Computed values

DFT-HSE06 run on MgGeO2 [P63mc] finished: computed direct gap E_g,dir = 2.569 eV
SG4 run on GaN3Sc2 [Immm, No. 71] finished: computed direct gap E_g,dir = 1.631 eV
DFT-HSE06 run on AlAuIn4Se8 [P-42m, No. 111] finished: computed direct gap E_g,dir = 1.221 eV
GFN1-xTB (tight binding) run on titanium dioxide-II, +1.2% uniaxial strain along [010] finished: computed direct gap E_g,dir = 2.058 eV; vs measured: unstrained TiO2 (anatase, I41/amd): smallest direct gap 3.98 eV (experiment quoted from earlier work)
DSH run on BeTe4Zn3 [I-42m, No. 121], -1% biaxial strain in the (001) plane finished: computed direct gap E_g,dir = 3.120 eV
DD-RSH-CAM run on MgO3Zn2 [I4/mmm, No. 139], +2.25% biaxial strain in the (001) plane, other dimensions held finished: computed direct gap E_g,dir = 5.099 eV; vs measured: MgO3Zn2 (alloy, P63mc): band gap 3.99 eV (film, optical transmission)
DFT-HSE06 run on AsB5N2P2 [I-4m2, No. 119], -2% uniaxial strain along [001] finished: computed direct gap E_g,dir = 0.971 eV, strain energy E_s = 5.002 meV per atom, uniaxial tensile stress (negative in compression) = -8.340 GPa
LC-ωPBE run on strontium carbide [P42/mnm, No. 136] finished: computed direct gap E_g,dir = 8.764 eV